Computed values

compound, symmetry, system, theory, remark, volume per atom [Å³ per atom], measured
Si4GeSn3, Pmm2, at 1 GPa, r2SCAN meta-GGA, -, 25.1, -
tetragonal Ag2TeI4, I4/m, -, r2SCAN meta-GGA, -, 37.3, -
rock-salt NbC, Fm-3m, +2% biaxial strain in the (110) plane, PET-OMAD-S (machine-learned potential), -, 11.3, unstrained NbC (Fm-3m): volume 11.16 Å³/atom (diffraction)
Co2C, Pnnm, -2.4% uniaxial strain along [100], r2SCAN+rVV10, -, 8.7, unstrained Co2C (Pnnm): volume 9.38 Å³/atom (diffraction)
tetragonal Sb2O2Se, I4/mmm, -, PBE0, -, 16.6, -
hexagonal Sr2NiCuSb2 (strontium nickel copper antimonide), P-6m2, "biaxial ε∥ = -2.4%, (0001) plane", DFT-LDA, -, 23.3, -
rhombohedral Ga7As4Sb3, R3m, at 2 GPa, HISS, -, 24.2, -
rhombohedral SrMgTe2 (strontium magnesium telluride), R-3m, -, r2SCAN meta-GGA, -, 31.7, -
tetragonal Cr-Mn-Ni compound CrMn2Ni, P4/mmm, +0.75% [100] uniaxial strain, optPBE-vdW, doubtful, 12.1, -
monoclinic Ca2S3O3, C2, -, r2SCAN+D3(BJ)-ATM, -, 17.1, -
KAgAcScSe4, P2/m, -, r2SCAN meta-GGA, -, 27.5, -
trigonal TaNb3RuN5 (tantalum niobium ruthenium nitride), P3m1, -, r2SCAN meta-GGA, -, 10.8, -
monoclinic Ta-Rh compound TaRh2, P21/m, -, PET-OMat-S (machine-learned potential), -, 15.3, -
CaPt2B2C, I4/mmm, -, DFT (PBEsol), -, 12.7, -
tetragonal Au-Ag-Bi compound AuAgBi4, P4/mmm, -, optPBE-vdW, -, 30.0, -
hexagonal Zr6PtSi2 (zirconium platinum silicide), P-62m, -, PET-MAD-S 1.6 (machine-learned potential), -, 20.2, -